With r2SCAN+D4, we obtain for CrBr3 (R-3) a heat of formation of -1.09 eV/atom. Experimentally, it has a formation enthalpy of -427 kJ/mol (298 K).
With OFR2, we obtain for half-Heusler TiNiSn a theoretical minimum vertical gap between the valence and conduction bands of 1.34 eV.
With r2SCAN+D3, we obtain for Ba3Gd2P4S16 (Pbcn) a heat of formation of -1.40 eV/atom.
Calculations on tetragonal GdC2 with PBE+D3 yield a lattice constant a of 3.691 Å and a c of 6.230 Å. In experiments on it, a = 3.71, c = 6.275 Å (CaC2 type, tetragonal).
With HSEsol, we obtain for L12 FePt3 a lattice constant a of 3.861 Å. In the lab, it shows a = 3.866 Å (isoferroplatinum).
With vdW-DF2, we obtain for fcc Ag an average volume per atom of 20.2 Å3/atom. In experiments on Ag (Fm-3m), the volume is 17.05 Å³/atom (293 K, diffraction).
With PBE+D3, we obtain for alpha-As2Te3 a modulus of elasticity in shear (isotropic) of 25.4 GPa, an orientation-averaged Young's modulus of 61.0 GPa, an aggregate Poisson's ratio of 0.204, an elastic modulus C11 of 59.4 GPa, an elastic modulus C12 of 8.8 GPa and an elastic modulus C13 of 13.2 GPa.
With vdW-DF2, we obtain for pseudo-hollandite TlCr5Se8 a heat of formation of -0.57 eV/atom.
Calculations on NbF5 (C2/m) with MACE-MPA-0 (a learned potential that was trained on PBE), at its own relaxed structure and not DFT's yield an average volume per atom of 18.0 Å3/atom. Experimentally, NbF5 (C2/m) has a volume of 14.72 Å³/atom (diffraction).
Calculations on LaNi (Cmcm) with BEEF-vdW yield a lattice constant a of 3.873 Å, a unit-cell edge length b of 10.870 Å and a c of 4.462 Å. Experimentally, LaNi (Cmcm) has a = 3.907, b = 10.81, c = 4.396 Å (on the paper's own axes).
With vdW-DF-cx, we obtain for CeCo3B2 (P6/mmm) a Ce spin moment of 0.00 μB and a Co spin moment of 0.00 μB.
With vdW-DF3-opt2, we obtain for skutterudite LaRu4P12 an incompressibility of 168 GPa. As measured, it has a bulk modulus of 172 GPa (filled skutterudite).
Calculations on Na2IrO3 (C2/m) with rVV10 yield an average volume per atom of 11.7 Å3/atom.
Calculations on beta-AgI (P63mc) with vdW-DF3-opt2 yield a lattice constant a of 4.611 Å and a c of 7.554 Å. In the lab, it shows a = 4.58, c = 7.49 Å (hexagonal, X-ray diffraction).
Calculations on RbInS2 (C2/c) with HSE06 yield a lattice constant a of 11.222 Å, a unit-cell edge length b of 11.221 Å, a c of 15.737 Å and an angle β between lattice vectors a and c of 100.34 °. When it is measured, a = 11.065, b = 11.064, c = 15.58 Å (single crystal, 153 K, single-crystal X-ray diffraction, on the paper's own axes).
With vdW-DF2, we obtain for NaMgF3 (Pnma) a lattice constant a of 5.579 Å, a unit-cell edge length b of 7.774 Å and a c of 5.418 Å. Experimentally, it has a = 5.486, b = 7.66, c = 5.354 Å (250 K, diffraction, on the paper's own axes).